Calculated properties

- TcMn4Os5 (P4/mmm), double counting: fixed, kelvin: 600: PBEsol+DMFT at 600 K with a fixed double counting, paramagnetic band gap of the paramagnetic state from DMFT 0.0 eV, mass renormalisation factor within DMFT 1.92, DMFT Sommerfeld coefficient C_el/T per formula unit 62.5 mJ/(mol K²), largest screened local moment along one axis from paramagnetic DMFT 1.08 Bohr magnetons, largest equal-time local moment ⟨m_z²⟩^(1/2) from dynamical mean-field theory (DMFT) 2.29 Bohr magnetons
- CoGe (cobalt monogermanide) (P2_1/c, monoclinic), double counting: fixed, bands: r2scan, kelvin: 600: r²SCAN+DMFT at 600 K with a fixed double counting, paramagnetic band gap of the paramagnetic state from DMFT 0.0 eV, mass renormalisation factor within DMFT 1.35, DMFT Sommerfeld coefficient C_el/T per formula unit 0.8 mJ/(mol K²), largest screened local moment along one axis from paramagnetic DMFT 0.09 Bohr magnetons, largest equal-time local moment ⟨m_z²⟩^(1/2) from dynamical mean-field theory (DMFT) 1.37 Bohr magnetons; vs measured: CoGe (P213): band gap 0 eV (metallic, no gap)
- Co3FeY2Lu2C4 (P-4m2, tetragonal), double counting: fixed, bands: r2scan, kelvin: 600: r²SCAN+DMFT at 600 K with a fixed double counting, paramagnetic band gap of the paramagnetic state from DMFT 0.0 eV, largest screened local moment along one axis from paramagnetic DMFT 1.02 Bohr magnetons, largest equal-time local moment ⟨m_z²⟩^(1/2) from dynamical mean-field theory (DMFT) 1.94 Bohr magnetons
- FeMn2Se3 (P4/nmm, tetragonal), double counting: fixed, bands: pbesol, kelvin: 600: PBEsol+DMFT at 600 K with a fixed double counting, paramagnetic band gap of the paramagnetic state from DMFT 0.0 eV, largest screened local moment along one axis from paramagnetic DMFT 4.45 Bohr magnetons, largest equal-time local moment ⟨m_z²⟩^(1/2) from dynamical mean-field theory (DMFT) 4.50 Bohr magnetons
- MnLiPo2 (Pnnm, orthorhombic), double counting: fixed, kelvin: 600: PBEsol+DMFT at 600 K with a fixed double counting, paramagnetic band gap of the paramagnetic state from DMFT 0.0 eV, largest screened local moment along one axis from paramagnetic DMFT 3.80 Bohr magnetons, largest equal-time local moment ⟨m_z²⟩^(1/2) from dynamical mean-field theory (DMFT) 3.95 Bohr magnetons
- Ti2In3S8 (Imm2, orthorhombic), double counting: fixed, bands: pbesol, kelvin: 600: PBEsol+DMFT at 600 K with a fixed double counting, paramagnetic band gap of the paramagnetic state from DMFT 0.0 eV, mass renormalisation factor within DMFT 1.90, DMFT Sommerfeld coefficient C_el/T per formula unit 34.5 mJ/(mol K²), largest screened local moment along one axis from paramagnetic DMFT 0.40 Bohr magnetons, largest equal-time local moment ⟨m_z²⟩^(1/2) from dynamical mean-field theory (DMFT) 1.48 Bohr magnetons
- Co3CrP2 (P2_1/m, monoclinic), double counting: fixed, bands: r2scan, kelvin: 600: r²SCAN+DMFT at 600 K with a fixed double counting, paramagnetic band gap of the paramagnetic state from DMFT 0.0 eV, DMFT local moment μ_loc (instantaneous) 2.73 Bohr magnetons
- Mn2TiGeC (Cmcm, orthorhombic), double counting: fixed, bands: r2scan, kelvin: 600: r²SCAN+DMFT at 600 K with a fixed double counting, paramagnetic band gap of the paramagnetic state from DMFT 0.0 eV, long-time local moment from DMFT 1.48 Bohr magnetons, DMFT local moment μ_loc (instantaneous) 2.41 Bohr magnetons
- Cr2Ti4Ge5 (Ibam, orthorhombic), double counting: fixed, bands: pbesol, kelvin: 600: PBEsol+DMFT at 600 K with a fixed double counting, paramagnetic band gap of the paramagnetic state from DMFT 0.0 eV, mass renormalisation factor within DMFT 1.44, DMFT Sommerfeld coefficient C_el/T per formula unit 29.4 mJ/(mol K²), long-time local moment from DMFT 0.76 Bohr magnetons, DMFT local moment μ_loc (instantaneous) 2.18 Bohr magnetons
- Ti3C (Immm): r²SCAN+DMFT at 600 K with a fixed double counting, paramagnetic band gap of the paramagnetic state from DMFT 0.0 eV, mass renormalisation factor within DMFT 1.16, DMFT Sommerfeld coefficient C_el/T per formula unit 9.6 mJ/(mol K²), DMFT local moment μ_loc (instantaneous) 1.58 Bohr magnetons, long-time local moment from DMFT 0.11 Bohr magnetons
- Fe2MnV4 (P4/mmm, tetragonal), double counting: fixed, bands: r2scan, kelvin: 600: r²SCAN+DMFT at 600 K with a fixed double counting, paramagnetic band gap of the paramagnetic state from DMFT 0.0 eV, largest screened local moment along one axis from paramagnetic DMFT 0.89 Bohr magnetons, largest equal-time local moment ⟨m_z²⟩^(1/2) from dynamical mean-field theory (DMFT) 1.90 Bohr magnetons
- CrGe2 (P4/mmm), double counting: fixed, bands: pbesol, kelvin: 600: PBEsol+DMFT at 600 K with a fixed double counting, paramagnetic band gap of the paramagnetic state from DMFT 0.0 eV, largest screened local moment along one axis from paramagnetic DMFT 1.80 Bohr magnetons, largest equal-time local moment ⟨m_z²⟩^(1/2) from dynamical mean-field theory (DMFT) 2.62 Bohr magnetons
- La3Fe4Sn13 (Pm-3n), double counting: fixed, bands: pbesol, kelvin: 600: PBEsol+DMFT at 600 K with a fixed double counting, paramagnetic band gap of the paramagnetic state from DMFT 0.0 eV, mass renormalisation factor within DMFT 1.62, DMFT Sommerfeld coefficient C_el/T per formula unit 53.6 mJ/(mol K²), largest screened local moment along one axis from paramagnetic DMFT 0.87 Bohr magnetons, largest equal-time local moment ⟨m_z²⟩^(1/2) from dynamical mean-field theory (DMFT) 1.92 Bohr magnetons
- Sn4Mn7Ti5 (P-43m, cubic), double counting: fixed, bands: r2scan, kelvin: 600: r²SCAN+DMFT at 600 K with a fixed double counting, paramagnetic band gap of the paramagnetic state from DMFT 0.0 eV, long-time local moment from DMFT 1.98 Bohr magnetons, DMFT local moment μ_loc (instantaneous) 2.68 Bohr magnetons
- Ti4CrGa3 (I4/mcm), u: 5.8, double counting: fixed, bands: pbesol, kelvin: 600: PBEsol+DMFT at 600 K with U = 5.8 eV and a fixed double counting, paramagnetic band gap of the paramagnetic state from DMFT 0.0 eV, mass renormalisation factor within DMFT 1.63, DMFT Sommerfeld coefficient C_el/T per formula unit 38.9 mJ/(mol K²), largest screened local moment along one axis from paramagnetic DMFT 1.35 Bohr magnetons, largest equal-time local moment ⟨m_z²⟩^(1/2) from dynamical mean-field theory (DMFT) 2.59 Bohr magnetons
- MnTiH (P4/mmm, tetragonal), double counting: fixed, bands: pbesol, kelvin: 600: PBEsol+DMFT at 600 K with a fixed double counting, paramagnetic band gap of the paramagnetic state from DMFT 0.0 eV, largest screened local moment along one axis from paramagnetic DMFT 2.36 Bohr magnetons, largest equal-time local moment ⟨m_z²⟩^(1/2) from dynamical mean-field theory (DMFT) 2.91 Bohr magnetons
- Fe5Pt (P-3m1), double counting: fixed, bands: pbesol, kelvin: 600: PBEsol+DMFT at 600 K with a fixed double counting, paramagnetic band gap of the paramagnetic state from DMFT 0.0 eV, largest screened local moment along one axis from paramagnetic DMFT 2.37 Bohr magnetons, largest equal-time local moment ⟨m_z²⟩^(1/2) from dynamical mean-field theory (DMFT) 2.66 Bohr magnetons
- BaNi2N2 (I4/mcm), double counting: fixed, bands: pbesol, kelvin: 600: PBEsol+DMFT at 600 K with a fixed double counting, paramagnetic band gap of the paramagnetic state from DMFT 0.0 eV, mass renormalisation factor within DMFT 1.44, DMFT Sommerfeld coefficient C_el/T per formula unit 35.7 mJ/(mol K²), largest screened local moment along one axis from paramagnetic DMFT 0.25 Bohr magnetons, largest equal-time local moment ⟨m_z²⟩^(1/2) from dynamical mean-field theory (DMFT) 1.16 Bohr magnetons
- Cu3Ag2O6 (C2/m, monoclinic), double counting: following, bands: r2scan, kelvin: 600: r²SCAN+DMFT at 600 K, paramagnetic band gap of the paramagnetic state from DMFT 0.0 eV, mass renormalisation factor within DMFT 1.12, DMFT Sommerfeld coefficient C_el/T per formula unit 13.2 mJ/(mol K²), largest screened local moment along one axis from paramagnetic DMFT 0.11 Bohr magnetons, largest equal-time local moment ⟨m_z²⟩^(1/2) from dynamical mean-field theory (DMFT) 0.86 Bohr magnetons
- Al3Mn20C6 (Fm-3m, cubic), double counting: fixed, bands: r2scan, kelvin: 600: r²SCAN+DMFT at 600 K with a fixed double counting, paramagnetic band gap of the paramagnetic state from DMFT 0.0 eV, largest screened local moment along one axis from paramagnetic DMFT 1.21 Bohr magnetons, largest equal-time local moment ⟨m_z²⟩^(1/2) from dynamical mean-field theory (DMFT) 2.32 Bohr magnetons
- Sn4Fe8NbTi3 (Pm-3m, cubic), double counting: fixed, bands: r2scan, kelvin: 600: r²SCAN+DMFT at 600 K with a fixed double counting, paramagnetic band gap of the paramagnetic state from DMFT 0.0 eV, largest screened local moment along one axis from paramagnetic DMFT 0.44 Bohr magnetons, largest equal-time local moment ⟨m_z²⟩^(1/2) from dynamical mean-field theory (DMFT) 1.73 Bohr magnetons
- BeMn2 (I4/mcm, tetragonal), double counting: fixed, bands: pbesol, kelvin: 600: PBEsol+DMFT at 600 K with a fixed double counting, paramagnetic band gap of the paramagnetic state from DMFT 0.0 eV, largest screened local moment along one axis from paramagnetic DMFT 2.57 Bohr magnetons, largest equal-time local moment ⟨m_z²⟩^(1/2) from dynamical mean-field theory (DMFT) 3.06 Bohr magnetons
- Fe16Sc6Si7 (I4/mmm, tetragonal), double counting: fixed, bands: pbesol, kelvin: 600: PBEsol+DMFT at 600 K with a fixed double counting, paramagnetic band gap of the paramagnetic state from DMFT 0.0 eV, mass renormalisation factor within DMFT 2.08, DMFT Sommerfeld coefficient C_el/T per formula unit 197.9 mJ/(mol K²), largest screened local moment along one axis from paramagnetic DMFT 1.05 Bohr magnetons, largest equal-time local moment ⟨m_z²⟩^(1/2) from dynamical mean-field theory (DMFT) 2.01 Bohr magnetons
- Mo3VMgN6 (P6_322, hexagonal), double counting: fixed, bands: r2scan, kelvin: 600: r²SCAN+DMFT at 600 K with a fixed double counting, paramagnetic band gap of the paramagnetic state from DMFT 0.0 eV, largest screened local moment along one axis from paramagnetic DMFT 1.00 Bohr magnetons, largest equal-time local moment ⟨m_z²⟩^(1/2) from dynamical mean-field theory (DMFT) 1.78 Bohr magnetons